First-principles data

Q: What does PBE give for BiO2 (C2/c, No. 15)?
A: The bulk modulus is 72 GPa.

Task: estimate the PBE result for rock-salt TiC (Fm-3m, No. 225).
Answer: bulk modulus 252 GPa
In the lab, it shows a bulk modulus of 242 GPa (NaCl structure, from elastic constants).

Q: What does r²SCAN give for NaGeH3 (Pnma, No. 62)?
A: The bulk modulus is 15 GPa.

Task: estimate the r²SCAN result for LiInO2 (Fd-3m, No. 227).
Answer: bulk modulus 108 GPa

Q: What does r²SCAN give for IrPSe (P213, No. 198)?
A: The bulk modulus is 187 GPa.

Q: What does r²SCAN+rVV10 give for Ba2CrO3I (P4/nmm)?
A: The bulk modulus is 47 GPa.

Task: estimate the r²SCAN result for NaSnS2 (R-3m).
Answer: bulk modulus 47 GPa

Q: What does r²SCAN+U give for monoclinic VO2 (P21/c, No. 14)?
A: The bulk modulus is 213 GPa.
As measured, VO2 (P21/c) has a bulk modulus of 213 GPa (monoclinic M1, 300 K, high-pressure powder XRD).

Task: estimate the r²SCAN result for HfIr2B2 (Cc, No. 9).
Answer: bulk modulus 277 GPa

Q: What does r²SCAN give for Ti3MnOs3Ir (R-3m, No. 166)?
A: The bulk modulus is 253 GPa.

Task: estimate the r²SCAN result for ScHfAl4 (F-43m, No. 216).
Answer: bulk modulus 112 GPa

Task: estimate the r²SCAN+rVV10 result for Cu2IBr (P-4m2, No. 115).
Answer: bulk modulus 50 GPa

Task: estimate the r²SCAN result for Ti4SnB4S (P-6m2).
Answer: bulk modulus 182 GPa

Q: What does r²SCAN+rVV10 give for AgHgSbSe4 (I-4, No. 82)?
A: The bulk modulus is 35 GPa.

Task: estimate the r²SCAN result for Ti2Al5Si (I-4m2).
Answer: bulk modulus 119 GPa

Task: estimate the r²SCAN+rVV10 result for MgAgAs-type LuPtSb.
Answer: bulk modulus 120 GPa